Simulation summary

compound	symmetry	system	observed	method	remark	result
BaLaAlO₄	No. 107	-	-	GGA-PBE	-	E_form -3.00 eV/atom
1T-PdTe₂	-	under biaxial strain of -1% in the (0001) plane	-	PET-OMAD-S (machine-learned potential)	without LO-TO splitting	highest-frequency Γ mode without LO–TO splitting 183 1/cm
ordered Hg₀.₅Zn₀.₅S	No. 186	P3m1 chemical order, 50% hetero-pairs	-	GGA-PBEsol	-	theoretical VBM–CBM gap 0.38 eV
rock-salt BaTe	Fm-3m	-	volume = 42.62 Å³/atom (diffraction)	GGA-PBEsol	-	atomic volume 41.8 A^3/atom
ordered Hf₀.₂₅Ti₀.₇₅O₂	No. 21	uniaxially strained by +0.75% along [100]	-	GFN1-xTB (tight binding)	-	atomic volume 10.8 A^3/atom
SrPtSb	No. 187	under biaxial strain of +1.5% in the (0001) plane	-	GGA-PBEsol	-	frequency of the lowest Γ-point optical mode (negative values denote imaginary frequencies) 79.01 1/cm
Li₂MgMn₃O₈	No. 166	-	Li2MgMn3O8 (cation-ordered cubic spinel, P4332): ordered moment = 3 μB (powder, for Mn, 1.8 K, SQUID magnetisation isotherm up to 7 T)	GGA-PBE	-	maximum spin magnetic moment on a single atom 2.797 μB
Fe3PdN	Pm-3m	+3% biaxial strain in the (001) plane	-	GGA-PBEsol	-	density of states within about 0.2 eV of the Fermi energy 0.888 states/eV per atom; spin polarization near EF -62.01 %; maximum spin magnetic moment on a single atom 2.652 μB; mean in-plane stress (negative in compression) 10.22 GPa
In₃ScO₆	No. 146	under biaxial strain of -2% in the (0001) plane	-	GGA-PBE	-	εzz (z normal to the (0001) plane) 2.037 %
Y4P2S3	P-6m2	-	-	MACE-MPA-0 (machine-learned potential)	-	isotropic shear modulus μ (Hill approximation) 25.17 GPa; E_Hill 67.39 GPa; elastic constant C11 115.5 GPa; elastic constant C12 66.02 GPa; elastic constant C13 37.09 GPa; elastic constant C33 118.3 GPa
Mo₃ReS₈	No. 187	-	-	PBE+D3(BJ)	-	density of states within about 0.4 eV of the Fermi energy 0.256 states/eV per atom; spin polarization near EF 9.35 %; maximum spin magnetic moment on a single atom 0.173 μB
CoCu	No. 12	uniaxially strained by +1.6% along [100]	-	GGA-PBE	-	atomic volume 11.5 A^3/atom